Computed values

r²SCAN+U run on NiTeO3 (P6322) finished: ρ = 5.12 g/cm^3, energy above the convex hull of competing phases = 18 meV per atom
r2SCAN run on rhombohedral BaPbScTaO6 (R3m), (01-15) surface plane finished: E_surf = 1.18 J m⁻²
r²SCAN+rVV10 run on tetragonal PbGd4Se3 (I4/mmm) finished: maximum local magnetic moment = 7.07 μB, μ0M = 0.00 T, absolute spin polarisation at the Fermi level = 0.00 %, E(lowest non-FM order) − E(FM) = -31 meV per magnetic atom
r2SCAN run on orthorhombic WNiPt (Pnma) finished: cell volume per atom = 13.7 Å3/atom
r2SCAN run on tetragonal Pd2AuIn (P4/mmm), (212) surface plane finished: E_surf = 1.30 J m⁻²
an estimate of Ce³⁺'s light (r²SCAN+U ΔSCF and a learned potential's force constants) run on tetragonal Ca3SiO5 (P4/nmm) finished: estimated Ce³⁺ Stokes shift = 0.39 eV, estimated bandwidth of each component of the Ce³⁺ emission doublet at 300 K = 258 meV
r2SCAN run on V2O5 (P3112) finished: formation energy from the elements = -2.44 eV per atom [expt.: V2O5 (Pmmn): formation enthalpy = -1550 kJ/mol (298 K, Kubaschewski thermochemical tables)]
r2SCAN run on NaSc6Hf7N14 (R-3), (3-1-24) surface finished: electron work function = 1.97 eV
r2SCAN run on NaBC7 (Pmm2) finished: formation energy from the elements = -0.10 eV per atom
HSE06 run on cubic Ba4PtSe3 (Pm-3m) finished: theoretical min. direct gap = 2.58 eV
HSE06 run on rhombohedral Ga2Mo3O12 (R-3) finished: theoretical E_gap = 5.13 eV
r2SCAN run on rhombohedral PbPdTe2F2 (R-3m) finished: formation energy from the elements = -1.35 eV per atom
r²SCAN+rVV10 run on tetragonal MgGa2SiAs4 (I-42m), (001) surface plane finished: E_surf = 0.99 J m⁻²
r2SCAN run on rhombohedral Nb4Al4Si4C11 (R-3m) finished: formation energy from the elements = -0.34 eV per atom
r2SCAN run on orthorhombic CsScO2 (Pbca) finished: shear modulus μ = 22 GPa, modulus of elasticity in tension = 56 GPa
r²SCAN+rVV10 run on Zn3BeSe4 (P-43m) finished: cell volume per atom = 21.0 Å3/atom